[GFN1-xTB (tight binding)] WSSe, freestanding sheet, +3% uniaxial strain in its plane, at right angles to a shortest lattice vector (remark: doubtful): hole conductivity effective mass (directional harmonic mean) = 0.736 m_0
[PBEsol] HfSi2O6 in C222: mass per unit volume = 3.547 g/cm^3, mean nearest-neighbor separation = 1.665 Å, unit cell dimension a = 5.214 Å, unit cell dimension b = 9.878 Å, lattice parameter c = 6.012 Å, mean distance between the hafnium site and the 4 closest atoms = 1.940 Å
[PET-OMat-S (machine-learned potential)] CsYMg8 in C2/m: softest optical mode frequency at q = 0 (negative if unstable) = 47.21 cm-1
[LDA] W3ZrS4Se4 in P3m1: density of states within about 0.4 eV of the Fermi energy = 0.205 states/eV per atom
[SevenNet-l3i5 (machine-learned potential)] Li2AuAl3O6 in C2/m: bulk modulus K = 142 GPa
[PBEsol] Y2MnFeO6 in P-6m2, at 4 GPa (remark: not the ground state): density of states within about 0.2 eV of the Fermi energy = 0.310 states/eV per atom, spin polarization P close to the Fermi level = 20.74 %, highest spin moment of any atom = 3.062 Bohr magnetons
[SCAN] BaPtF6 in R-3: calculated band gap Eg = 3.27 eV
[MACE-MPA-0 (machine-learned potential)] HfSiO4 in I41/amd: formation energy = -3.37 eV atom⁻¹ [measured: formation enthalpy = -2050 kJ/mol (powder, 298 K, drop solution calorimetry)]
[LDA] MgCd2STe2 in Imm2: softest optical mode frequency at q = 0 (negative if unstable) = 17.12 cm-1
[HSE06@PBE] GeSi3 in R3m: calculated band gap Eg = 1.07 eV
[PBEsol] ScVAs2 in R-3m: unit cell dimension a = 3.721 Å, lattice parameter c = 17.73 Å, mass per unit volume = 5.758 g/cm^3, mean nearest-neighbor separation = 2.573 Å, shortest V nearest-neighbour distance = 2.537 Å, largest V–ligand distance in the first coordination shell = 2.537 Å
[TPSS] RbKNb2O6 in P4/mmm, +1.6% uniaxial strain along [001], other dimensions held: electron band mass = 0.39 m_0
[PBEsol] CrMn2Se3 in C2/m: mass per unit volume = 6.481 g/cm^3, mean nearest-neighbor separation = 2.552 Å, unit cell dimension a = 18.84 Å, unit cell dimension b = 3.637 Å, lattice parameter c = 5.964 Å, angle β between the conventional lattice vectors a and c = 90.02 degrees
[SevenNet-l3i5 (machine-learned potential)] B2 MgPd: atomic volume = 16.2 Å^3/atom [measured: volume = 15.78 Å³/atom (diffraction)]
[r²SCAN+D3(BJ)] AlB3N3As in Pmm2 (remark: doubtful): electron band mass = 0.62 m_0
[PBE+U] NaEu2AlP2 in Ibam: formation energy = -0.63 eV atom⁻¹
[PBEsol] InAl5Sb2As4 in Pmm2: atomic volume = 25.7 Å^3/atom
[PBE] CuAl5 in P4/mmm: ρλ product along [001] = 7.301 10⁻¹⁶ Ω m²
[LDA] Ni2B in I4/mcm: density of states within about 0.2 eV of the Fermi energy = 0.633 states/eV per atom
[PBE] NbTeSe, freestanding sheet (remark: doubtful): E_vac − EF = 5.03 eV
[PBEsol] TiWN2 in P-6m2, +2% biaxial strain in the (0001) plane, other dimensions held: mean nearest-neighbor separation = 2.153 Å, shortest N nearest-neighbour distance = 2.141 Å, largest N–ligand distance in the first coordination shell = 2.190 Å
[MACE-MPA-0 (machine-learned potential)] Sr2NbSnO6 in P4/mmm: second-order elastic constant C44 = 59.08 GPa, Poisson's ratio (Hill) = 0.269, longitudinal sound velocity vl (polycrystalline) = 6.288 km s⁻¹, transverse acoustic velocity vT in polycrystalline form = 3.534 km s⁻¹, Debye temperature from elastic constants = 487.0 K
[PBEsol] ScSbS3, freestanding sheet (remark: doubtful): E_vac − E_CBM = 5.25 eV
[MACE-MPA-0 (machine-learned potential)] Ta6AlSiC4 in P-6m2: Voigt–Reuss–Hill shear modulus = 142.9 GPa, E_VRH = 363.3 GPa, second-order elastic constant C11 = 448.4 GPa, second-order elastic constant C12 = 164.2 GPa, second-order elastic constant C13 = 192.8 GPa, second-order elastic constant C33 = 385.3 GPa
[GLLB-SC] ZrSi2O6 in C2: electron band mass = 0.64 m_0
[PBE] Rb3Au3Sb2 in R-3m, -2.25% uniaxial strain along [0001], other dimensions held: calculated band gap Eg = 1.15 eV
[PBE] Ni4GeSi3 in R3: formation energy = -0.29 eV atom⁻¹
[r2SCAN] NaBiHf2O6 in R3: hole conductivity effective mass (directional harmonic mean) = 2.891 m_0
[r²SCAN+D3(BJ)] Mo3SnS8 in P-6m2, +1% biaxial strain in the (0001) plane: atomic volume = 19.3 Å^3/atom
[PBEsol] Y5Sb3 in P63/mcm: formation energy = -1.04 eV atom⁻¹ [measured: formation enthalpy = -888.4 kJ/mol, or -1.151 eV/atom (powder, high-temperature direct synthesis calorimetry)]
[PBE] HfZr2TiO8 in P-4m2, at 16 GPa: atomic volume = 10.3 Å^3/atom
[rSCAN] MgZnGe2O6 in Cm (remark: doubtful: it includes the strain energy of another functional's geometry): formation energy = -1.91 eV atom⁻¹